How well do first-principles methods describe gamma-CsAlF4?

Volume: calculated: r2SCAN 17.51 Å³/atom | expt.: 17.42 Å³/atom (diffraction)